* CaPb₄Se₂S₃ (space group C2/m): PBEsol volume per atom 26 Å3/atom
* SrMg₂N₂ (space group P-3m1): r²SCAN volume per atom 14 Å3/atom
* WRe₂S₅Te (space group P3m1): rVV10 volume per atom 20 Å3/atom
* Ba₂TeSe₂S (space group P1): r²SCAN volume per atom 35 Å3/atom
* Li₂AgSn (space group F-43m): HSE06 volume per atom 18 Å3/atom [experiment: volume = 17.58 Å³/atom (diffraction)]
* Ti₃Ni₂Ga (space group P4/mmm): BEEF-vdW volume per atom 14 Å3/atom
* Sc₂RhZn (space group P4/mmm): PET-MAD-S 1.6 (machine-learned potential) volume per atom 18 Å3/atom
* Ta₄Si₃Ge (space group C2/m): r²SCAN volume per atom 16 Å3/atom
* MgScTiCSn (space group Pmmm), under uniaxial strain of +2.25% in the [010] direction: r²SCAN volume per atom 17 Å3/atom
* TaNi2Si2 (space group I4/mmm): PBEsol volume per atom 13 Å3/atom
* AgCuCdSnSe4 (space group I-4): LDA volume per atom 25 Å3/atom
* TaNi₅ (space group P-62m): MACE-MPA-0 (machine-learned potential) volume per atom 12 Å3/atom
* LaPdAs (space group P6₃/mmc): rev-vdW-DF2 volume per atom 23 Å3/atom
* MgBeSi₂As₄ (space group I-4): HSE06 volume per atom 21 Å3/atom
* RbLiBr₂ (space group Immm), under 1.5 GPa pressure: r²SCAN volume per atom 29 Å3/atom [experiment: RbLiBr2 (Cmcm) at ambient pressure: volume = 31.56 Å³/atom (diffraction)]
* Ca₂Pd₂Sn (space group Immm): HSE06 volume per atom 23 Å3/atom
* Rb₂MnSnS₄ (space group I-42m): r²SCAN volume per atom 27 Å3/atom
* Mg₂Ag₆B (space group Fm-3m): BEEF-vdW volume per atom 18 Å3/atom
* Zr2AuAl2 (space group P4/mbm): EAM (force field) volume per atom 20 Å3/atom
* InGa3PBi3 (space group P3m1): r²SCAN volume per atom 30 Å3/atom
* Nb3Mo3RuIr (space group Pmm2): HSEsol volume per atom 16 Å3/atom
* ZrRuFePb (space group F-43m): SevenNet-0 (machine-learned potential) volume per atom 17 Å3/atom
* Ti₃Mo₃Ge₂Si (space group P-62m), under uniaxial strain of +1% in the [0001] direction: PBEsol volume per atom 15 Å3/atom
* Rb₂CdF₂Cl₂ (space group I4/mmm), under 1.5 GPa pressure: HSE06 volume per atom 23 Å3/atom